First-principles data

Calculations on tetragonal Li3La2AlSn4 [P-4m2, No. 115] with r2SCAN meta-GGA yield a formation energy from the elements of -0.65 eV per atom. Calculations on tetragonal ScRhIn5 [P4/mmm, No. 123] with r2SCAN meta-GGA yield a formation energy from the elements of -0.46 eV per atom. With r2SCAN+rVV10, we obtain for monoclinic C16H16N2O4S [P21, No. 4] a formation energy from the elements of -0.14 eV per atom. Calculations on tetragonal Pd6ZnAl [P4/mmm, No. 123] with r2SCAN meta-GGA yield a formation energy from the elements of -0.46 eV per atom. With r2SCAN meta-GGA, we obtain for cubic CsNa3Pa4O12 [Im-3, No. 204] a formation energy from the elements of -3.29 eV per atom. Calculations on rhombohedral Hf3Pd2Zn7 [R-3m, No. 166] with r2SCAN meta-GGA yield a formation energy from the elements of -0.35 eV per atom. Experiment gives Cu2(PO4)(OH) (Pnnm) a formation enthalpy of -1384 kJ/mol (powder, 298.15 K, acid-solution calorimetry in 5 N HCl). With r2SCAN+U, we obtain for low-temperature libethenite (Cu2(PO4)(OH)) a formation energy from the elements of -1.57 eV per atom. With r2SCAN+rVV10, we obtain for monoclinic KYSnSe4 [P21, No. 4] a formation energy from the elements of -1.31 eV per atom. With r2SCAN meta-GGA, we obtain for orthorhombic CaAu4Si2 [Cmmm, No. 65] a formation energy from the elements of -0.42 eV per atom. Calculations on tetragonal Sr2Pd4AgGa3 [P-4m2, No. 115] with r2SCAN meta-GGA yield a formation energy from the elements of -0.66 eV per atom. With r2SCAN meta-GGA, we obtain for triclinic Ca2AgIrO6 [P1, No. 1] a formation energy from the elements of -1.66 eV per atom. With r2SCAN+U, we obtain for monoclinic CuV5O12 [C2, No. 5] a formation energy from the elements of -2.21 eV per atom. Experimentally, ThCo5 (P6/mmm) has a formation enthalpy of -102 kJ/mol (high-temperature direct synthesis calorimetry). Calculations on hexagonal ThCo5 [P6/mmm, No. 191] with r2SCAN meta-GGA yield a formation energy from the elements of -0.04 eV per atom. Calculations on rhombohedral RhPt2Au [R-3m, No. 166] with r2SCAN meta-GGA yield a formation energy from the elements of 0.03 eV per atom. Calculations on monoclinic MgMnGe2O6 [C2/c, No. 15] with r2SCAN+U yield a formation energy from the elements of -2.22 eV per atom. Calculations on tetragonal Pd15AuSn4 [P4/mmm, No. 123] with r2SCAN meta-GGA yield a formation energy from the elements of -0.40 eV per atom.